Calculated properties

Crystal  Space group  Theory  Reuss bulk modulus at 300 K by r2SCAN [GPa]  lab value
CaSnO3  R-3  r2SCAN, Reuss's bound at 300 K  129.2  CaSnO3 (Pnma): bulk modulus 163 GPa (high-pressure diffraction)
As2CaCd2  P-3m1, No. 164  r2SCAN+rVV10, Reuss's bound at 300 K  54.7  -
CaMgSi (calcium magnesium silicide)  P4/nmm, No. 129  r2SCAN, Reuss's bound at 300 K  49.1  -
L12 GeNi3  -  r2SCAN, Reuss's bound at 300 K  203.2  -
ReN2 (rhenium dinitride)  P21/c, No. 14  r2SCAN, Reuss's bound at 300 K  392.7  -
orthorhombic MgGeN2  Pna21  r2SCAN+rVV10, Reuss's bound at 300 K  159.3  -
MgZrN2  I41/amd  r2SCAN, Reuss's bound at 300 K  184.2  -
CsCl-type FeTi  -  r2SCAN, Reuss's bound at 300 K  200.7  -
NbBO4  I41/amd  r2SCAN, Reuss's bound at 300 K  262.0  -
Au2InRh  P4/mmm, No. 123  r2SCAN, Reuss's bound at 300 K  150.3  -
HgNaO4P  Cmcm, No. 63  r2SCAN, Reuss's bound at 300 K  59.5  -
AlC2Nb3  P63/mmc, No. 194  r2SCAN, Reuss's bound at 300 K  204.0  -